DFT results

r2SCAN gives FeIr2Rh(100) (I4/mmm) (thickness t = 3.8 Å) a mean nearest-neighbour distance of 2.557 Å, a height difference between the highest and lowest nuclei in the film of 1.824 Å and a shortest nearest-neighbor distance of 2.550 Å. N12 predicts that Y2ScIrGa3Ge2 (Amm2) has a formation energy from the elements of -0.90 eV atom⁻¹. r2SCAN predicts that Pd substituting for Cu in Au3Cu (Pm-3m) (6.25% Pd) has a cell length a of 4.013 Å, an average bond length at the dopant site (12 nearest neighbors) of 2.869 Å and a volume change per atom of 0.171 %. HSE06 predicts that V2Pd5(110) (C2/c) (thickness t = 8.7 Å) has a DOS within ~0.2 eV of EF of 0.297 states/eV per atom, a spin polarization near the Fermi level of 10.77 % and a max. atomic spin moment ms of 2.286 μ_B. r2SCAN+SOC predicts that titanium on the ruthenium site (Ti_Ru) in YRuSi (P4/nmm) (substitution level 1/8) has a substitution energy of 1.27 eV. HSE06+D3(BJ) gives Br substituting for Se (site 2 of 2) in 4Hb-TaSe2 (P63/mmc) (1 in 32) (remark: doubtful: the cells may differ in a second way, such as a distortion that only some of them made, so their differences needn't come from the stated change) a DOS within ~0.4 eV of EF of 0.368 states/eV per atom. rVV10 gives an isolated sheet of Hf3SnSe8 (P2/m) (2 ML) a cleaving energy of 0.40 J/m^2. HSE06 predicts that a neutral vacant nitrogen site (Va_N) (site 1 of 2) in Al4N3P (Cmc2_1) (48-atom supercell, referenced to the pure elements) has a defect formation energy of 4.13 eV. r2SCAN gives a neutral O interstitial in NbMo6 (R-3) (35-atom cell) a DOS within ~0.4 eV of EF of 0.571 states/eV per atom. r2SCAN predicts that a neutral silicon-on-carbon antisite (Si_C) in GeSi3C (R-3m) (supercell size: 40 atoms) has an avg. 1NN radial relaxation around the defect (+ outward, − inward) of 0.287 Å and a largest host-atom relaxation distance of 0.287 Å. r2SCAN+D3(BJ)-ATM gives MgPdF6(10-10) (R-3) (thickness t = 4.3 Å) a calculated E_gap of 0.60 eV. r2SCAN gives Na5AuBr4 (C2/m) a formation energy from the elements of -1.54 eV atom⁻¹. r2SCAN gives sodium on the calcium site (Na_Ca) (4-fold site) in Ca5Ga3 (Fmmm) (substitution level 1/20) a DOS within ~0.4 eV of EF of 0.727 states/eV per atom. PBEsol predicts that the (10-11) surface of Mo6Cr7 (R-3m) (12.3 Å film) has a surface energy of 3.39 J/m^2. Stillinger-Weber (force field) predicts that CdZn4Se3Te2 (Imm2) has a B0 of 66 GPa. PBEsol predicts that Ta substituting for Pu in PuOsB2 (Pnma) (1 in 8) has a DOS within ~0.4 eV of EF of 1.148 states/eV per atom, a spin polarization near the Fermi level of 77.39 %, a net magnetic moment of the simulation cell (spin only) of 30.08 μ_B and a max. atomic spin moment ms of 4.039 μ_B. HSE06 predicts that anti-CdCl2-type Y2C(11-20) (thickness t = 8.9 Å) has a DOS within ~0.2 eV of EF of 0.697 states/eV per atom. HISS gives SrCo2N2(100) (I4/mcm) (thickness t = 6.0 Å) an electron affinity χ of 2.08 eV. HSE06 predicts that Ag3Te(100) (I4/mmm) (thickness t = 4.3 Å) has a calculated E_gap of 0.70 eV. r2SCAN+D3(BJ) gives Mg2Zn4SSe5 (P3m1) a formation energy from the elements of -1.05 eV atom⁻¹. r2SCAN predicts that MnGeO3 (C2/c) (remark: not the ground state) has a volume of 11.9 Å^3/atom. In experiments on MnGeO3 (Pbca), the volume is 12.20 Å³/atom (diffraction). PBEsol predicts that sulfur on the phosphorus site (S_P) (4-fold site) in SrRh4P3 (P4/mmm) (substitution level 1/12) has a substitution energy of 0.36 eV. HSE06 predicts that lanthanum on the calcium site (La_Ca) in CaPd2Sb (Pnma) (substitution level 1/8) (remark: doubtful: it includes the strain energy of another functional's geometry) has a substitution energy of -0.74 eV. PBEsol predicts that Al substituting for Mg in MgCu2O3 (Pmmn) (1 in 8) has a DOS within ~0.4 eV of EF of 0.403 states/eV per atom. TASK gives Rb2PoBr6(111) (Fm-3m) (thickness t = 12.5 Å) an electron affinity χ of 3.14 eV. r2SCAN predicts that HfAg5 (P4/mmm) has a DOS within ~0.4 eV of EF of 0.481 states/eV per atom. SG4 predicts that Cu6HfZr2As6 (P-31m) (remark: doubtful: it includes the strain energy of another functional's geometry) has a formation energy from the elements of -0.48 eV atom⁻¹. r2SCAN-L predicts that SrPtGa (P63/mmc) has a DOS within ~0.4 eV of EF of 0.584 states/eV per atom. optPBE-vdW gives the (111) surface of Sc6Al2O (Fm-3m) (20.2 Å film) a WF of 3.96 eV. PBEsol gives PbS(010) (P2_1/m) (thickness t = 8.0 Å) an ionization energy of 4.80 eV. Measurements on PbS (Fm-3m) find an ionisation energy of 5 eV (photoemission threshold). HSE06 predicts that La2ScPt3Si4 (P-4m2) has a DOS within ~0.4 eV of EF of 0.330 states/eV per atom. HSE06 gives C40 NbGe2(0001) (thickness t = 6.8 Å) a DOS within ~0.2 eV of EF of 0.680 states/eV per atom.